{"compound": "TaS2 (tantalum disulphide)", "system": "V_S^× center in a sheet, 36-atom cell", "method": "PBEsol", "remark": "doubtful", "mean density of states in a window of roughly ±0.4 eV centred on EF [states/eV per atom]": 0.460}
{"compound": "RuIrO4", "space_group": "P-421m", "system": "Sb substituting for Ir, 1 in 4", "method": "LAK", "mean density of states in a window of roughly ±0.4 eV centred on EF [states/eV per atom]": 0.424}
{"compound": "Ru (elemental ruthenium)", "space_group": "Cmcm, orthorhombic", "method": "PBE", "mean density of states in a window of roughly ±0.4 eV centred on EF [states/eV per atom]": 0.855, "direction-averaged ωp [eV]": 8.618, "direction-averaged ρλ [10⁻¹⁶ Ω m²]": 4.700, "experiment": "Ru (P63/mmc): product of resistivity and mean free path 5.06 10⁻¹⁶ Ω m² (film, by Fuchs' model, Fuchs-Sondheimer fit of resistivity against thickness)"}
{"compound": "Hf2Ta3C5", "space_group": "Immm", "system": "neutral Ta vacancy (site 2 of 2), 30-atom cell", "method": "PBEsol", "mean density of states in a window of roughly ±0.4 eV centred on EF [states/eV per atom]": 0.217}
{"compound": "L12 YAl3", "space_group": "Pm-3m", "method": "revTPSS", "mean density of states in a window of roughly ±0.4 eV centred on EF [states/eV per atom]": 0.311}
{"compound": "AlGaNAs", "space_group": "P3m1, trigonal", "method": "PBEsol", "mean density of states in a window of roughly ±0.4 eV centred on EF [states/eV per atom]": 0.093}
{"compound": "MoTaS3Se", "space_group": "P3m1, trigonal", "method": "PBE", "remark": "doubtful", "mean density of states in a window of roughly ±0.4 eV centred on EF [states/eV per atom]": 0.343}
{"compound": "Ta5ZrC6", "space_group": "P-3m1, trigonal", "system": "V_C^× center (site 1 of 3), 48-atom cell", "method": "PBEsol", "mean density of states in a window of roughly ±0.4 eV centred on EF [states/eV per atom]": 0.296}
{"compound": "Au2Na", "space_group": "I4_1/amd, tetragonal", "system": "under -0.5% of biaxial strain in the (001) plane", "method": "PBE", "mean density of states in a window of roughly ±0.4 eV centred on EF [states/eV per atom]": 0.271}
{"compound": "HfZrNbN3", "space_group": "Imm2", "system": "Ta substituting for Nb, 20% Ta", "method": "r2SCAN", "mean density of states in a window of roughly ±0.4 eV centred on EF [states/eV per atom]": 0.320}
{"compound": "Al2Mg", "space_group": "P-3m1, trigonal", "system": "V_Mg^× center, 27-atom cell", "method": "r2SCAN", "mean density of states in a window of roughly ±0.4 eV centred on EF [states/eV per atom]": 0.361}
{"compound": "IrPtO4", "space_group": "Pmmm", "method": "revPBE", "mean density of states in a window of roughly ±0.4 eV centred on EF [states/eV per atom]": 0.504}
{"compound": "ordered ZrS0.5SeTe0.5", "space_group": "P3m1, trigonal", "method": "vdW-DF-cx", "mean density of states in a window of roughly ±0.4 eV centred on EF [states/eV per atom]": 0.450}
{"compound": "RuTiCaBaO6", "space_group": "Pmmm, orthorhombic", "method": "RPBE+U", "mean density of states in a window of roughly ±0.4 eV centred on EF [states/eV per atom]": 0.345}
{"compound": "VWS3Se", "space_group": "P3m1, trigonal", "system": "Bi_Se center, 1 in 4", "method": "r2SCAN+rVV10", "remark": "doubtful", "mean density of states in a window of roughly ±0.4 eV centred on EF [states/eV per atom]": 0.392, "spin polarisation near the Fermi level [%]": -25.68, "M_tot per cell [μB]": 2.255}
{"compound": "MoTaS4", "system": "isolated sheet", "method": "r2SCAN", "mean density of states in a window of roughly ±0.4 eV centred on EF [states/eV per atom]": 0.422}
{"compound": "B2 cobalt monoaluminide", "method": "r2SCAN+rVV10", "remark": "doubtful", "mean density of states in a window of roughly ±0.4 eV centred on EF [states/eV per atom]": 0.386}
{"compound": "WMo2ReSe8", "space_group": "Imm2", "system": "P substituting for Se (site 3 of 4), 12.5% P", "method": "optB88-vdW", "remark": "doubtful: the average over energy may be far from the value at the Fermi level itself, and can even change the other way", "mean density of states in a window of roughly ±0.4 eV centred on EF [states/eV per atom]": 0.365}
{"compound": "OsMnTi2", "space_group": "Fm-3m, cubic", "system": "Zn_Mn center, 1 in 8", "method": "PBE", "mean density of states in a window of roughly ±0.4 eV centred on EF [states/eV per atom]": 0.676, "spin polarisation near the Fermi level [%]": -22.13, "largest local magnetic moment (spin contribution) [μB]": 0.481}
{"compound": "zirconium sulfocarbide MAX phase", "system": "Cl_S center, 12.5% Cl", "method": "vdW-DF-cx", "mean density of states in a window of roughly ±0.4 eV centred on EF [states/eV per atom]": 0.246}
{"compound": "RuBiO3", "space_group": "R3c, rhombohedral", "method": "LDA", "mean density of states in a window of roughly ±0.4 eV centred on EF [states/eV per atom]": 0.612}
{"compound": "MoTaN2", "space_group": "P-3m1, trigonal", "system": "Ta_Mo^× center, 36-atom cell", "method": "PBE", "mean density of states in a window of roughly ±0.4 eV centred on EF [states/eV per atom]": 0.376}
{"compound": "lautite (CuAsS)", "space_group": "Pnma, orthorhombic", "system": "Zn_Cu center, 25% Zn", "method": "PBE+D3(BJ)", "mean density of states in a window of roughly ±0.4 eV centred on EF [states/eV per atom]": 0.121}
{"compound": "CrMo2TiB4", "space_group": "Amm2, orthorhombic", "system": "N_i^× center, 24-atom cell", "method": "PBE", "mean density of states in a window of roughly ±0.4 eV centred on EF [states/eV per atom]": 0.501, "spin polarisation near the Fermi level [%]": 4.43, "M_tot per cell [μB]": 0.592, "largest local magnetic moment (spin contribution) [μB]": 0.372}